DFT results

Task: estimate the r2SCAN result for NbRuBa2O6 (P4/mmm) (+1% biaxial strain in the (001) plane).
Answer: density of states within about 0.2 eV of the Fermi level 0.216 states/eV per atom, spin polarisation near the Fermi level -71.77 % and largest spin moment on one atom 0.951 μB

Task: estimate the r2SCAN result for CuO2 (Fd-3m).
Answer: net magnetic moment 0.33 μB/atom

Q: What does LDA give for GaBAl4N6 (Cm)?
A: The volume is 9.6 Å³/atom.

Q: What does revPBE+D3(BJ) give for In2GaAlO6 (P-6m2)?
A: The calculated band gap is 1.70 eV.

Q: What does PET-OMat-S+D3(BJ) (machine-learned potential) give for InLiTe2 (R3m) (+2% biaxial strain in the (0001) plane)?
A: The energy relative to the unstrained cell is 4.518 meV/atom and the mean in-plane stress, positive in tension is 1.135 GPa.

Task: estimate the PBE result for SrBaF4 (P4/mmm) (+1% biaxial strain in the (100) plane).
Answer: volume 18.8 Å³/atom

Experiment gives PrO2 (C1 (fluorite or antifluorite type), Fm-3m) at ambient pressure a = 5.38 Å.
Task: estimate the PBEsol result for fluorite PrO2 (Fm-3m) (at 4 GPa).
Answer: lattice constant a 5.318 Å, density 7.634 g/cm³ and mean distance to the nearest neighbour 2.303 Å

Q: What does BLYP give for Si3Sn (P3m1) (at 1.5 GPa)?
A: The density of states within about 0.4 eV of the Fermi level is 0.092 states/eV per atom.

Q: What does PBE give for Pt3W (I4/mmm)?
A: The density of states within about 0.2 eV of the Fermi level is 0.714 states/eV per atom and the mean Fermi velocity is 4.098 10⁵ m/s.

Q: What does PBEsol give for InSc4Y3N8 (Pmmm)?
A: The volume is 12.6 Å³/atom.

Task: estimate the PBEsol result for GaB3As2Sb2 (P3m1) (at 12 GPa).
Answer: volume 16.2 Å³/atom

In the lab, unstrained Bi3Ba4 (I-43d) shows a = 10.55 Å (diffraction).
Q: What does r2SCAN give for Bi3Ba4 (I-43d) (-0.75% biaxial strain in the (111) plane)?
A: The lattice constant a is 10.64 Å, the density is 6.484 g/cm³, the mean distance to the nearest neighbour is 3.562 Å, the shortest distance from Ba to its first shell of neighbours is 3.561 Å, the longest distance from Ba to its first shell of neighbours is 4.081 Å and the strain normal to the (111) plane is 0.738 %.

Q: What does PBE give for Al5Cu5Ru2 (R3) (-1% biaxial strain in the (0001) plane)?
A: The volume is 13.4 Å³/atom.

Task: estimate the PBEsol result for Al8Co2TaTi (Imm2) (+2% biaxial strain in the (001) plane).
Answer: density of states within about 0.4 eV of the Fermi level 0.699 states/eV per atom, spin polarisation near the Fermi level 0.64 %, largest spin moment on one atom 0.151 μB, energy relative to the unstrained cell 7.901 meV/atom and mean in-plane stress, positive in tension 4.309 GPa

Q: What does PBE give for Bi2LuO4Cl (P4/mmm) (-1.5% biaxial strain in the (001) plane)?
A: The lowest optical phonon at the zone centre (negative if imaginary) is 56.08 cm⁻¹ and the mean electronic relative permittivity is 5.412.

Q: What does PBEsol give for Ni6PtPd (Pmm2) (spins ferromagnetic)?
A: The density of states within about 0.2 eV of the Fermi level is 1.827 states/eV per atom, the spin polarisation near the Fermi level is -78.66 % and the largest spin moment on one atom is 0.707 μB.

Q: What does PBEsol give for Co3RuSi8 (C2/m) (at 1.5 GPa)?
A: The lattice constant a is 12.57 Å, the lattice constant b is 3.766 Å, the lattice constant c is 6.629 Å, the density is 5.372 g/cm³, the mean distance to the nearest neighbour is 2.298 Å and the shortest distance from Co to its first shell of neighbours is 2.274 Å.

Q: What does r2SCAN+rVV10 give for TiZrPb2O6 (P4mm) (+2.4% biaxial strain in the (001) plane) (remark: without LO-TO splitting)?
A: The highest zone-center phonon frequency is 808 cm-1.

Task: estimate the r2SCAN result for ScBaLiTeO6 (F-43m).
Answer: hole mass (harmonic mean over directions) 0.981 m_e

Task: estimate the PBE result for LiAs (P4/mmm) (remark: doubtful).
Answer: mean Fermi velocity 12.83 10⁵ m/s

Task: estimate the PBE result for InGaPSb (Pmm2) (+2.4% biaxial strain in the (100) plane).
Answer: lowest optical phonon at the zone centre (negative if imaginary) 57.62 cm⁻¹

Q: What does PBE give for BC2N (Pmm2) (+3% uniaxial strain along [010])?
A: The longest distance from C to its first shell of neighbours is 1.616 Å and the mean transverse strain is -0.222 %.

Measurements on unstrained AlAs (F-43m) find a volume of 22.67 Å³/atom (diffraction).
Q: What does PBE give for AlAs (-1% biaxial strain in the (111) plane)?
A: The volume is 23.2 Å³/atom.

Task: estimate the HSE06@PBE result for In2SeS (P3m1) (at 6 GPa).
Answer: calculated band gap 1.51 eV

Q: What does PBE give for Ta2SrBaO6 (P4/mmm)?
A: The density of states within about 0.2 eV of the Fermi level is 0.249 states/eV per atom.

Task: estimate the PBEsol result for Ir3PdGe2Si2 (Pm).
Answer: formation energy -0.57 eV/atom

Q: What does PET-OMat-S (machine-learned potential) give for Ba2RuSnO6 (P4/mmm) (+1% uniaxial strain along [100])?
A: The volume is 14.1 Å³/atom.

Task: estimate the PBEsol result for Ti3W3C5 (Cm).
Answer: volume 10.8 Å³/atom

Q: What does PBE give for Pb3Sn2Si3 (R3m) (-1% biaxial strain in the (0001) plane)?
A: The lattice constant a is 4.439 Å, the lattice constant c is 44.92 Å, the density is 6.132 g/cm³, the mean distance to the nearest neighbour is 2.713 Å, the shortest distance from Pb to its first shell of neighbours is 2.709 Å and the longest distance from Pb to its first shell of neighbours is 2.964 Å.

Experiment gives AlPO4 (phase not stated) a formation enthalpy of -1733.8 kJ/mol (single crystal, 298 K).
Task: estimate the PBEsol result for AlPO4 (I-4) (remark: doubtful: it includes the strain energy of another functional's geometry).
Answer: formation energy -2.73 eV/atom

Measurements on LiPb (Pm-3m) find a volume of 21.84 Å³/atom (diffraction).
Q: What does PBE+D3 give for β-LiPb (Pm-3m)?
A: The volume is 21.8 Å³/atom.

Q: What does LDA give for SnRuSr2O6 (C2/m) (-1% biaxial strain in the (100) plane)?
A: The net magnetic moment is 0.20 μB/atom.